formula  symmetry  case  measured  method  cell volume per atom [A^3/atom]
copper metasilicate  Imm2  -  CuSiO3 (R-3): volume = 15.50 Å³/atom (diffraction)  GGA-PBEsol  8.6
zinc telluride  P6₃/mmc  -  ZnTe (F-43m): volume = 28.22 Å³/atom (diffraction)  PET-MAD-S 1.6 (machine-learned potential)  23.9
Ga₂CO  P3m1  -  -  GGA-PBEsol  12.5
germanium selenide  P6₃mc  under 2 GPa pressure  GeSe (Pnma) at ambient pressure: volume = 22.57 Å³/atom (diffraction)  r²SCAN  27.1